## ZrHfCO (P4/mmm), on the lattice of HfZrCN
PBEsol results
phonon-limited in-plane resistivity ρab at room temperature: 21.26 uOhm cm
300 K lattice-scattering resistivity along c: 19.41 uOhm cm
λep: 0.829
300 K electron mean free path: 4.688 nm

## TaHfN₂ (P6̄m2)
PET-OMAD-S (machine-learned potential) results
volume per atom: 10.9 Å^3/atom

## Sn₂PtPd (P3̄m1)
PBEsol results
K0: 133 GPa

## alpha2-GaTi₃
PBEsol results
crystal density: 5.652 g/cc
mean nearest-neighbour distance: 2.760 Å
lattice parameter along the a axis: 5.616 Å
length of lattice vector c: 4.590 Å
mean interatomic distance between gallium and its 12 nearest neighbouring atoms: 2.799 Å
experiment: a = 5.742, c = 4.635 Å (diffraction)

## Ti2MoCN2 (P3m1)
PET-OMat-S (machine-learned potential) results
second-order elastic constant C44: 132.7 GPa
ν (Hill average): 0.291
longitudinal acoustic velocity (polycrystalline average): 8.284 km s⁻¹
S-wave velocity of the polycrystalline material: 4.498 km s⁻¹
Debye temperature (elastic): 694.5 K

## CdBeSeTe (Pmm2)
PET-OMAD-S (machine-learned potential) results
Voigt–Reuss–Hill shear modulus: 24.03 GPa
Hill-averaged Young's modulus: 62.94 GPa
ν (Hill average): 0.310
longitudinal acoustic velocity (polycrystalline average): 3.981 km s⁻¹
S-wave velocity of the polycrystalline material: 2.091 km s⁻¹
Debye temperature (elastic): 238.8 K

## TaMo2CN2 (P-6m2)
PET-MAD-S 1.6 (machine-learned potential) results
K0: 286 GPa

## rock-salt strontium monotelluride, -1.2% biaxial strain in the (110) plane
GLLB-SC results
hole effective mass (harmonic mean over directions): 0.405 m₀

## Rb2Sb2Al2O7 (P-3m1), on the lattice of K2Sb2Al2O7
r²SCAN+rVV10 results
theoretical lowest direct band-gap energy E_dir: 3.918 eV

## rock-salt NaBr (Fm-3m), +3% biaxial strain in the (111) plane
PBEsol results
lowest zone-center optical phonon frequency (negative if imaginary): 126.3 cm⁻¹

## SrAuSb (P63/mmc)
PBEsol results
crystal density: 8.230 g/cc
mean nearest-neighbour distance: 2.956 Å
lattice parameter along the a axis: 4.684 Å
length of lattice vector c: 8.629 Å
mean distance between the strontium site and the 12 closest atoms: 3.459 Å
experiment: a = 4.677, c = 8.696 Å (single crystal, powder XRD)

## RuCu2Al (P-3m1)
RPBE results
formation energy: 0.09 eV atom⁻¹

## MgCa₃Ge₂ (Pn3̄m)
PBEsol results
formation energy: -0.50 eV atom⁻¹

## CdZnS2 (P-4m2), at 0.5 GPa
PBEsol results
average electron effective mass: 0.14 m₀

## wurtzite AlN (P63mc), +0.5% biaxial strain in the (0001) plane
MEAM (force field) results
volume per atom: 10.5 Å^3/atom
experiment: unstrained AlN (P63mc): volume 10.43 Å³/atom (diffraction)

## AlGaN₂ (R3̄m), on the lattice of InAlN2
r2SCAN results
hole effective mass (harmonic mean over directions): 0.861 m₀

## AlTiN₂ (P4̄m2)
PET-OMAD-S (machine-learned potential) results
formation energy: -1.35 eV atom⁻¹

## alpha-Ti (P63/mmc), at 3 GPa
optB88-vdW results
volume per atom: 16.6 Å^3/atom
experiment: Ti (P63/mmc) at ambient pressure: volume 17.66 Å³/atom (diffraction)

## YInNAs (P3m1)
LDA results
hole effective mass (harmonic mean over directions): 0.181 m₀

## cubic diamond (carbon), -0.8% biaxial strain in the (001) plane
GW (G₀W₀@PBE) results
theoretical band gap: 5.38 eV
experiment: unstrained C (diamond, Fd-3m): band gap 5.5 eV

## Zn₂CaSb₂ (P3̄m1)
r2SCAN results
lattice parameter along the a axis: 4.441 Å
length of lattice vector c: 7.462 Å
crystal density: 5.398 g/cc
mean nearest-neighbour distance: 2.794 Å
minimum first-shell coordination distance d_min of Zn: 2.690 Å
maximum first-shell Zn–neighbour separation r_max: 2.785 Å
experiment: a = 4.434, c = 7.449 Å (trigonal CaAl2Si2 type, 173 K, single crystal x-ray diffraction)

## alpha-GeTe (R3m)
PBEsol results
remark: without LO-TO splitting
highest Γ-point phonon frequency: 122 cm⁻¹
experiment: highest zone-centre phonon 123 cm⁻¹ (Raman)

## In₄P₃Bi (P4̄3m)
PBE0 results
theoretical lowest direct band-gap energy E_dir: 0.777 eV

## indium monophosphide (InP), at 3 GPa
GW (G₀W₀@LDA) results
theoretical band gap: 1.49 eV
experiment: InP (zinc blende, F-43m) at ambient pressure: band gap 1.34 eV (300 K)